Computed values

Compound  Symmetry  Case  Method  Remark  Result  lab value
NaAlS₂  R3̄m, no. 166  -  AM05  doubtful  m_h* (harmonic average over directions) 0.748 mₑ  -
La₂YSnN  P4/mmm, no. 123  -  TM  -  mean density of states in a window of roughly ±0.2 eV centred on E_F 0.694 states/eV per atom  -
Tl₃GaO₄Cl₄  Fmm2, no. 42  -  DD-RSH-CAM+SOC  -  calculated bandgap 3.24 eV  -
Hf₃FeAl₄  P4/mmm, no. 123  -  PBEsol+SOC  -  mean density of states in a window of roughly ±0.2 eV centred on E_F 0.719 states/eV per atom  -
SrLa  P-3m1  -  DFT-PBEsol  -  bulk modulus B 20 GPa  -
Sr2SiO4  Fddd  -  DFT-HSE06  -  bulk modulus B 90 GPa  -
Ga₂NP  Pmc2₁, no. 26  -  PBEsol on HSE06 bands + SOC  -  mean mobility of electrons over crystal directions at 300 K 1536 cm²/(V s)  -
GaAl3N3P  Cm  +3% biaxial strain in the (010) plane, other dimensions held  DFT-r2SCAN  without LO-TO splitting  maximum zone-center phonon frequency (no LO-TO splitting) 626 cm^-1  -
Mg7ZnSn4  P-43m  -  DFT-HSE06  -  ΔE_f -0.19 eV per atom  -
InSb-IV  Cmcm  +2.4% uniaxial strain along [001]  DFT-r2SCAN  without LO-TO splitting  maximum zone-center phonon frequency (no LO-TO splitting) 152 cm^-1  unstrained InSb (F-43m): highest zone-centre phonon 179.5 cm⁻¹ (300 K, THz-TDS and far-FTIR reflectivity)
V6CN5  Amm2  -  r²SCAN+SOC  -  mean density of states in a window of roughly ±0.4 eV centred on E_F 0.185 states/eV per atom  -
YLuH₄S₄Cl₂  Pm, no. 6  -  BEEF-vdW  -  ΔE_mix vs. P21/m LuH₂S₂Cl and P21/m YH₂S₂Cl 0.629 meV per atom  -
V₃Ta₅  P4/mmm, no. 123  -  PET-OMat-S (machine-learned potential)  -  G_VRH 27.11 GPa; Hill-averaged Young's modulus 77.34 GPa; stiffness matrix element C11 225.5 GPa; stiffness matrix element C12 150.1 GPa; stiffness matrix element C13 150.1 GPa; stiffness matrix element C33 229.5 GPa  -
ordered Ba₀.₅Ca₀.₅Au  P4/mmm, no. 123  -  DFT-PBEsol  -  atomic volume 26.3 Å³ per atom  -
ordered Ba₁.₅SrCa₀.₅SiCl₂  C2, no. 5  -  DFT-PBEsol  doubtful: it relaxed to a cell whose proportions differ from the given one's by over 8%  G_VRH 12.11 GPa; Hill-averaged Young's modulus 31.13 GPa; highest Gamma-point phonon wavenumber of the calculated cell 245.5 cm^-1; ΔE_mix vs. Immm Ba₂SrSiCl₂ and Immm SrCa₂SiCl₂ 5.870 meV per atom; ν_H 0.285; longitudinal sound speed in the polycrystalline material 3.331 km s⁻¹  -
ordered In₀.₄Ga₀.₆N  I4̄m2, no. 119  -  DFT-PBEsol  -  bulk modulus B 164 GPa  -
BaLa₂Se₃  P3̄m1, no. 164  +3.6% shear strain between [11-20] and [0001]  DFT-PBEsol  -  lowest ω_opt(Γ) (< 0 if imaginary) 69.32 cm^-1  -
HfNbInAl  P4mm, no. 99  -  DFT-HSE06  -  θ_D from elastic constants 342.6 K  -
Cd₂ZnSe₃  I4̄m2, no. 119  -  DFT-HSE06  -  calculated minimum direct band gap 1.689 eV  Cd2ZnSe3 (alloy, P63mc): band gap 1.99 eV (295 K, photoluminescence)
SOCl₂ (sulfurous oxychloride)  P2₁/m, no. 11  -  r²SCAN+D3(BJ)  -  ΔE_f -0.71 eV per atom  -
hexagonal zinc monosulfide  -  -3% uniaxial strain along [1-100]  PBEsol on HSE06 bands + SOC  -  mean mobility of electrons over crystal directions at 300 K 447.8 cm²/(V s); electron mobility along the stress direction at 300 K 419.4 cm²/(V s); mean transverse electron mobility (⊥ to the loading axis, 300 K) 462.0 cm²/(V s); hole mobility at 300 K averaged over x, y and z 61.96 cm²/(V s); hole mobility along the stress direction at 300 K 117.4 cm²/(V s); average hole mobility perpendicular to the stress at 300 K 34.23 cm²/(V s)  unstrained ZnS (zincblende, F-43m): electron mobility 165 cm²/(V s) (300 K, intrinsic); unstrained ZnS (β, zincblende, F-43m): hole mobility 10 cm²/(V s)
chalcopyrite CuBSe₂  -  +1.5% biaxial strain in the (001) plane  DFT-PBEsol  without LO-TO splitting  maximum zone-center phonon frequency (no LO-TO splitting) 577 cm^-1  -
CV2  P-3m1  +3% uniaxial strain along [0001]  DFT-PBEsol  -  mean density of states in a window of roughly ±0.2 eV centred on E_F 0.500 states/eV per atom; energy relative to the unstrained structure 12.05 meV per atom; longitudinal stress in uniaxial tension (+) or compression (−) 12.10 GPa  -
Ba2SrMg  F-43m  -  rMS-RPBEl  -  ΔE_f 0.07 eV per atom  -